Simulation summary

When Sr(N3)2 (Fddd, No. 70) is calculated with PBE0, the ε_inf is 2.74.
We ran PBEsol+U on FeBr2 (P-3m1, No. 164) (remark: on the crystal relaxed again in that, with a U of 3.5 eV on Fe) and found that its ε_inf is 4.13.
When EuF2 (Fm-3m, No. 225) is calculated with HSEsol, the ε_inf is 2.48. As measured, it has an electronic permittivity of 2.42 (fluorite, 80 K).
We ran r²SCANh on NdPO4 (P21/c) and found that its ε_inf is 3.19.
When NiWO4 (P2/c) is calculated with revPBE, the ε_inf is 7.78.
We ran r²SCANh on CaTa4O11 (P6322) and found that its ε_inf is 4.47.
We ran BLYP on PbO (P4/nmm, No. 129) (remark: it relaxed far from the starting structure) and found that its ε_inf is 2.64.
We ran r²SCAN+U with independent particles and HSE06's gap on cubic perovskite RbCoF3 (r2SCAN+U relaxed structure) and found that its ε_inf is 2.37. Measurements on it find an electronic permittivity of 2.18 (infrared reflectivity fit).
We ran PBE on α-BiB3O6 (C2) (remark: it relaxed far from the starting structure) and found that its ε_inf is 3.34. Experiment gives it an electronic permittivity of 2.9 (monoclinic, single crystal, along b, 300 K, polarized IR reflectivity).
When kyawthuite (BiSbO4) (C2/c) is calculated with r²SCAN0, the ε_inf is 4.38.
When double perovskite Ba2ZnWO6 is calculated with HSEsol, the ε_inf is 4.38.
When zinc blende AlP (F-43m, No. 216) is calculated with PBE0, the ε_inf is 7.11. Experimentally, AlP (F-43m) has an electronic permittivity of 7.54.